Computed values

At the r²SCAN level, ordered Si0.5Ge0.5 (I-4m2, tetragonal) (+1% strain applied along the [110] axis) (remark: without LO-TO splitting) shows a top zone-centre optical mode of 476 cm⁻¹. In the lab, Si0.5Ge0.5 (diamond-type random alloy, Fd-3m) shows a highest zone-centre phonon of 490 cm⁻¹ (film, 300 K, Raman scattering).